Calculated properties

Crystal; Space group; experiment; Method; Volume [Å3/atom]
Ge4As2Te7; R3m; -; r²SCAN+rVV10; 27.4
Hg5Zn7S12; I-4; -; r²SCANh; 21.9
Fe2O2(SO4); I4/mcm; -; r²SCAN+U; 13.6
Li4Al3NbO8; R3m; -; DFT-r2SCAN; 8.4
LaSbTe3; Pnma; -; rev-vdW-DF2; 31.9
CuAl3Sb2Te2; Pmc2_1; -; DFT-r2SCAN; 28.4
BaPbTe; P4/nmm; -; r²SCAN+rVV10; 39.6
SnONH; R3m; -; HSE06+D3; 11.0
ScVAl2B8; P6mm; -; DFT-r2SCAN; 8.6
Ga2SnTe4; I422; -; r²SCAN+rVV10; 30.9
Bi2BeO4; Fddd; -; r²SCANh; 13.5
scandium polonide; Fm-3m; ScPo (P63/mmc): volume 26.50 Å³/atom (diffraction); DFT-r2SCAN; 28.0